ordered Mn<sub>5</sub>Ge<sub>1.5</sub>Si<sub>1.5</sub> (P-62m, hexagonal) / r2SCAN meta-GGA / energy of the cheapest swap of two unlike atoms: -0.09 eV
F<sub>32</sub>Ge<sub>7</sub>In (I-43m, cubic) / optB86b-vdW / volume: 16 Å³/atom
La3Cu3Sb4 (I-43d) / r2SCAN meta-GGA (remark: no self-trapped carrier was found) / hole self-trapping energy: 0.00 eV
BaCa<sub>15</sub>Ge<sub>16</sub>O<sub>48</sub> (Cm, monoclinic), (1 1 -1) surface plane / r2SCAN meta-GGA (remark: perhaps lowered by a distortion) / surface energy: 1.3 J/m2
AuCeGe (P6<sub>3</sub>mc, hexagonal), (20-23) surface plane / r2SCAN meta-GGA / surface energy: 1.2 J/m2
La<sub>2</sub>O<sub>4</sub>Zn (Pnma, orthorhombic) / the study of doping limits (r2SCAN, against HSE06's band edges) / n-type doping limit below the conduction-band bottom: 0.91 eV / p-type doping limit above the valence-band top: 1.10 eV
BiTe<sub>3</sub>Y (R3m, rhombohedral) / HSE06 hybrid DFT / theoretical band gap: 1.3 eV
UPt3 (Pm-3m) / r2SCAN meta-GGA / shear modulus: 60 GPa / Young's modulus: 164 GPa
tetragonal Ba<sub>2</sub>MgO<sub>7</sub>Si<sub>2</sub> / r2SCAN meta-GGA / bulk modulus: 90 GPa; vs experimental value: Ba2MgO7Si2 (C2/c): bulk modulus 85 GPa (high-pressure synchrotron X-ray diffraction)
B<sub>6</sub>Nb<sub>5</sub> (Cmmm, orthorhombic) / r2SCAN meta-GGA / volume: 11 Å³/atom
ordered Sn<sub>0.75</sub>Ge<sub>0.25</sub>O<sub>2</sub> (Immm, orthorhombic), Co<sub>i</sub> / the study of a defect (r2SCAN, against HSE06's band edges) / defect's formation energy in mid-gap, under the growth that favours it: -0.29 eV / interstitial's formation energy in mid-gap, from its element: -0.29 eV
GeTi<sub>2</sub>Zr (I-4, tetragonal) / r2SCAN meta-GGA / energy of formation: -0.5 eV/atom
HfIrV (Cmcm, orthorhombic), (1 3 0) surface plane / r2SCAN meta-GGA / work function: 4.1 eV
Ta5GaSn2 (I4/mcm) / r2SCAN meta-GGA / volume: 18 Å³/atom
NO<sub>4</sub>Tb (Aem2, orthorhombic) / r2SCAN meta-GGA / volume: 13 Å³/atom
B<sub>3</sub>Os<sub>2</sub> (P6<sub>3</sub>/mmc, hexagonal) / r2SCAN meta-GGA / phonon-limited resistivity at 300 K: 10 μΩ cm